1. CuZnBi (F-43m): PET-OMat-S (machine-learned potential) lowest optical phonon at the zone centre (negative if imaginary) 86.71 cm⁻¹
2. cubic nitrogen dioxide: r²SCAN+D3(BJ) (remark: without LO-TO splitting) top optical phonon 1799 cm-1; vs measured: highest zone-centre phonon 1724 cm⁻¹ (Raman)
3. Hf2 N2 Se1 (#71): PBEsol energy of formation -1.74 eV/atom
4. F6 Hg1 Na3 (#146), 4 GPa: vdW-DF-cx (remark: doubtful: the average over energy may be far from the value at the Fermi level itself, and can even change the other way) density of states within about 0.2 eV of the Fermi level 1.000 states/eV per atom
5. YCu2Pb (Fm-3m): PBEsol density of states within about 0.2 eV of the Fermi level 0.325 states/eV per atom, mean Fermi velocity 8.655 10⁵ m/s, shear modulus (Hill average) 29.88 GPa, Young's modulus (Hill average) 80.19 GPa, elastic constant C11 111.0 GPa, elastic constant C12 71.22 GPa
6. Hf2ZrSe2Te4 (P3m1), +1.6% uniaxial strain along [11-20], other dimensions held: HSE06+D3(BJ) calculated band gap 0.00 eV
7. Cl3 K2 Tl1 (#71): SevenNet-0 (machine-learned potential) bulk modulus 16 GPa
8. K1 O6 Sc1 Ti2 (#44), at the lattice parameters of KScHf2O6: HSE06 calculated band gap 3.66 eV
9. Ba2 O6 Ta1 Ti1 (#123), at the lattice parameters of Ba2AlTaO6: PBEsol+DMFT largest lasting moment of a d shell in the paramagnet 0.175 μB, largest instantaneous moment of a d shell 1.232 μB, mass enhancement of the quasiparticles 1.225
10. Br2 I1 Tl1 (#194): r²SCAN volume 49.7 Å³/atom
11. TlPbFCl2 (P21/m): SCAN (remark: doubtful: it includes the strain energy of another functional's geometry) energy of formation -1.55 eV/atom
12. Ca1 Na2 S1 Sn1 Te3 (#8), (100) plane strained biaxially by +3%, remaining dimensions unchanged: PBEsol lowest optical phonon at the zone centre (negative if imaginary) 28.68 cm⁻¹
13. Ga2 Ir2 Mg1 Zn1 (#164): HSE06 calculated band gap 0.00 eV
14. HfS (hafnium monosulfide) (#109): LAK volume 17.5 Å³/atom
15. B1 Ga1 N1 Sb1 (#156): PET-OMat-S (machine-learned potential) elastic constant C44 39.01 GPa, Poisson's ratio (Hill average) 0.250, longitudinal speed of sound in a polycrystal 5.449 km/s, transverse speed of sound in a polycrystal 3.148 km/s, elastic Debye temperature 416.8 K
16. Mo3 Nb4 Ta2 W3 (#139): AM05 volume 16.4 Å³/atom
17. Ir1 Rb1 S2 (#166): TASK calculated smallest direct gap 2.015 eV
18. SiO2 (silica) (#20), +4.5% axial strain in the [001] direction: non-SCC DFTB (tight binding) (remark: doubtful: the cell's symmetry or starting geometry may have kept it from a lower structure) energy relative to the unstrained cell 3.983 meV/atom, uniaxial stress, positive in tension -0.827 GPa
19. YRu2P2 (I4/mmm): PBEsol+DMFT largest lasting moment of a d shell in the paramagnet 0.063 μB, largest instantaneous moment of a d shell 1.441 μB, mass enhancement of the quasiparticles 1.072
20. Co1 In1 Mn2 (#216), -1% equibiaxial strain in (111): r²SCAN (remark: not the ground state) volume 14.5 Å³/atom
21. As1 N1 Sr6 (#12), -3% axial strain in the [100] direction: CHGNet 0.3.0 (machine-learned potential) energy relative to the unstrained cell 1.833 meV/atom, uniaxial stress, positive in tension -0.482 GPa
22. In1 La6 Sn3 (#25): PET-MAD-S 1.6 (machine-learned potential) (remark: without LO-TO splitting) top optical phonon 150 cm-1
23. Nb1 Ta4 Ti1 (#216): r²SCAN density 12.77 g/cm³, mean distance to the nearest neighbour 2.864 Å, lattice constant a 7.661 Å, mean distance from the Ta site to its 6 nearest neighbours 2.709 Å
24. PbSnSSe (P2/m), -1.5% uniaxial strain along [100]: LDA volume 25.7 Å³/atom
25. Ac1 H6 Rh1 (#166): revTPSS energy of formation -0.43 eV/atom
26. ScSbSe (P4/nmm): SOGGA (remark: without LO-TO splitting) top optical phonon 262 cm-1
27. Bi1 I2 P1 Te2 (#6): PET-OMat-S+D3(BJ) (machine-learned potential) lowest optical phonon at the zone centre (negative if imaginary) 43.88 cm⁻¹
28. Cd1 Hg3 Se6 Zn2 (#156): PET-MAD-S 1.6 (machine-learned potential) bulk modulus 50 GPa
29. Al1 Sb3 Zr2 (#115): r²SCAN resistivity times mean free path, ρλ (along c) 131.0 10⁻¹⁶ Ω m²
30. Al3 Gd1 In1 (#107): PBEsol (remark: not the ground state) volume 21.1 Å³/atom
31. Ba1 Pt3 (#166), -1.5% axial strain in the [11-20] direction: HSE06 lowest optical phonon at the zone centre (negative if imaginary) 20.75 cm⁻¹
32. HfVGa (Imma): r²SCAN+SOC density of states within about 0.2 eV of the Fermi level 0.921 states/eV per atom